Simulation summary

Within self-consistent phonons (a learned potential corrected by r2SCAN, on DFT's structure as the potential relaxed it when warm), GeSi9 (space group I-4m2) (temperature: 300) is found to have a minimum static SCPH frequency in the supercell at 300 K with a machine-learned potential corrected to r2SCAN of 33 1/cm, a lowest static phonon frequency among unit-cell-doubling modes at 300 K from SCPH using an r²SCAN-corrected interatomic potential of 58 1/cm, a static SCPH frequency of the lowest zone-center optical mode at 300 K using an r2SCAN-corrected MLIP of 98 1/cm, a static frequency of the softest zone-centre optic mode, when that mode is polar, from SCPH at 300 K using an r²SCAN-corrected interatomic potential of 98 1/cm, a vibrational anharmonicity σ at 300 K calculated by SCPH with an r2SCAN-corrected machine-learning force field of 0.15 and a volume at 300 K from SCPH with an r2SCAN-corrected machine-learned potential of 20.51 Å3/atom. α-BaZn2P2 (temperature: 300) was studied in self-consistent phonons (a learned potential corrected by r2SCAN, on DFT's structure as the potential relaxed it when warm), where its minimum static SCPH frequency in the supercell at 300 K with a machine-learned potential corrected to r2SCAN equals 39 1/cm, its lowest static phonon frequency among unit-cell-doubling modes at 300 K from SCPH using an r²SCAN-corrected interatomic potential equals 39 1/cm, its static SCPH frequency of the lowest zone-center optical mode at 300 K using an r2SCAN-corrected MLIP equals 57 1/cm, its vibrational anharmonicity σ at 300 K calculated by SCPH with an r2SCAN-corrected machine-learning force field equals 0.23, its volume at 300 K from SCPH with an r2SCAN-corrected machine-learned potential equals 21.46 Å3/atom and its F_vib(300 K, SCPH, r2SCAN-corrected MLIP) equals -21.3 meV/atom. Experimentally, BaZn2P2 (I4/mmm) has a volume of 21.37 Å³/atom (diffraction). Within self-consistent phonons (a learned potential corrected by r2SCAN+rVV10, on DFT's structure as the potential relaxed it when warm), KIrTe2 (space group P-3m1) (temperature: 300) is found to have a minimum static SCPH frequency in the supercell at 300 K with a machine-learned potential corrected to r2SCAN of 27 1/cm, a lowest static phonon frequency among unit-cell-doubling modes at 300 K from SCPH using an r²SCAN-corrected interatomic potential of 27 1/cm, a static SCPH frequency of the lowest zone-center optical mode at 300 K using an r2SCAN-corrected MLIP of 95 1/cm, a static frequency of the softest zone-centre optic mode, when that mode is polar, from SCPH at 300 K using an r²SCAN-corrected interatomic potential of 95 1/cm, a SCPH anharmonicity parameter σ at T = 300 K with an interatomic potential corrected to the r2SCAN+rVV10 level of 0.18 and a volume at 300 K from SCPH with an r2SCAN-corrected machine-learned potential of 28.05 Å3/atom. Within self-consistent phonons (a learned potential corrected by r2SCAN, on DFT's structure as the potential relaxed it when warm), CuScTeS (space group P21/m) (temperature: 300) is found to have a minimum static SCPH frequency in the supercell at 300 K with a machine-learned potential corrected to r2SCAN of 24 1/cm, a lowest static phonon frequency among unit-cell-doubling modes at 300 K from SCPH using an r²SCAN-corrected interatomic potential of 30 1/cm, a static SCPH frequency of the lowest zone-center optical mode at 300 K using an r2SCAN-corrected MLIP of 70 1/cm, an anharmonicity measure σ including zero-point motion at 300 K from SCPH with an r2SCAN-corrected potential of 0.27, a volume at 300 K from SCPH with an r2SCAN-corrected machine-learned potential of 23.91 Å3/atom and a F_vib(300 K, SCPH, r2SCAN-corrected MLIP) of -23.6 meV/atom.